{"formula": "CdCl2", "sg": "R-3m", "xc": "MACE-MPA-0 (a learned potential that was trained on PBE), at its own relaxed structure and not DFT's", "enthalpy of formation [eV atom⁻¹]": -1.09, "experiment": "formation enthalpy -391.5 kJ/mol (298 K)"}
{"formula": "B2 AlCo", "sg": "Pm-3m, no. 221", "xc": "r2SCAN+rVV10", "enthalpy of formation [eV atom⁻¹]": -0.53, "experiment": "formation enthalpy -26.4 kcal/mol, or -0.572 eV/atom (CsCl type)"}
{"formula": "cubic Pt2Pr", "sg": "Fd-3m, no. 227", "xc": "r2SCAN+rVV10", "enthalpy of formation [eV atom⁻¹]": -1.10}
{"formula": "cubic ZnLi2Ge", "sg": "F-43m, no. 216", "xc": "rVV10", "enthalpy of formation [eV atom⁻¹]": -0.31}
{"formula": "C14 Al2Hf", "sg": "P6_3/mmc, no. 194", "xc": "SCAN", "enthalpy of formation [eV atom⁻¹]": -0.47}
{"formula": "antifluorite Be2B", "xc": "HSE06+D3", "enthalpy of formation [eV atom⁻¹]": 0.11, "experiment": "formation enthalpy -16.7 kcal/mol (298 K)"}
{"formula": "orthorhombic CrSb2", "sg": "Pnnm, no. 58", "xc": "DFT (PBEsol)", "enthalpy of formation [eV atom⁻¹]": 0.06}
{"formula": "AlB2-type TiB2", "sg": "P6/mmm, no. 191", "xc": "revTPSS", "enthalpy of formation [eV atom⁻¹]": -1.15, "experiment": "formation enthalpy -1.118 eV/atom (298 K, oxygen bomb calorimetry)"}
{"formula": "orthorhombic Re3B", "sg": "Cmcm, no. 63", "xc": "r2SCAN0", "enthalpy of formation [eV atom⁻¹]": -0.29}
{"formula": "CdI2-type ZrSe2", "xc": "DFT (PBE)", "enthalpy of formation [eV atom⁻¹]": -1.36}
{"formula": "cubic CaCsCl3", "xc": "r2SCAN+rVV10", "enthalpy of formation [eV atom⁻¹]": -2.69}
{"formula": "orthorhombic TaBiO4", "sg": "Pnna, no. 52", "xc": "HSE06, corrected for spin-orbit coupling", "enthalpy of formation [eV atom⁻¹]": -2.18}